1. full-Heusler SnNi₂Hf (space group Fm3̄m, no. 225): HSE06 hybrid DFT elastic constant C44 88.09 GPa, Poisson's ratio (Hill average) 0.334, longitudinal speed of sound in a polycrystal 4.686 km/s, transverse speed of sound in a polycrystal 2.341 km/s, elastic Debye temperature 316.2 K; vs expt.: Debye temperature 280 K (Heusler)
2. orthorhombic PdYGeSi (space group Cmcm, no. 63): r2SCAN+rVV10 density of states within about 0.2 eV of the Fermi level 0.280 states/eV per atom
3. orthorhombic ThTeF₂ (space group Pmmn, no. 59): B1WC calculated band gap 2.21 eV
4. monoclinic InSeO₃Cl (space group P2₁/m, no. 11): DFT (PBEsol) volume 18.0 Å³/atom
5. triclinic tetrathiafulvalene (C₆H₄S₄), P = 0.5 GPa: HSE12 calculated smallest direct gap 2.929 eV, hole mass (harmonic mean over directions) 2.130 m_e
6. orthorhombic InPt₂Ca₂ (space group Immm, no. 71): r2SCAN meta-GGA density 8.621 g/cm³, mean distance to the nearest neighbour 2.844 Å, lattice constant a 4.439 Å, lattice constant b 5.840 Å, lattice constant c 8.694 Å, mean distance from the In site to its 4 nearest neighbours 2.720 Å
7. rhombohedral GaInS₃ (space group R3m, no. 160): BEEF-vdW mean electron mass 0.32 m_e
8. MnNi10 (space group C2/m), +2.4% uniaxial strain along [010]: DFT (PBEsol) lattice constant a 12.45 Å, lattice constant b 3.563 Å, lattice constant c 5.455 Å, density 9.133 g/cm³, mean distance to the nearest neighbour 2.427 Å, shortest distance from Mn to its first shell of neighbours 2.442 Å
9. NaLi2LaBi2 (space group P-3m1): M08-HX calculated smallest direct gap 3.622 eV
10. rhombohedral TaK₃SeTe₃ (space group R3m, no. 160), uniaxial strain ε = +1% along [0001]: revM11 calculated band gap 6.27 eV
11. cubic Laves phase Pt₂Pu: SOGGA volume 18.0 Å³/atom; vs expt.: volume 18.53 Å³/atom (diffraction)
12. rock-salt ScN (space group Fm-3m), -0.5% biaxial strain in the (001) plane: MACE-MPA-0 (machine-learned potential) energy relative to the unstrained cell 0.793 meV/atom, mean in-plane stress, positive in tension -2.237 GPa
13. Zn2WMoN4 (space group P-6m2): SevenNet-0 (machine-learned potential) shear modulus (Hill average) 91.80 GPa, Young's modulus (Hill average) 252.9 GPa, elastic constant C11 473.5 GPa, elastic constant C12 276.1 GPa, elastic constant C13 256.8 GPa, elastic constant C33 571.0 GPa
14. tetragonal Ti₃Ca₄O₁₀ (space group I4/mmm, no. 139), P = 10 GPa: r2SCAN meta-GGA hole mass (harmonic mean over directions) 1.252 m_e
15. hexagonal ZnV₄C₂As (space group P6̄m2, no. 187): r2SCAN meta-GGA energy of formation -0.54 eV/atom
16. ψ-In₂Au₃: HSE06 hybrid DFT calculated band gap 0.00 eV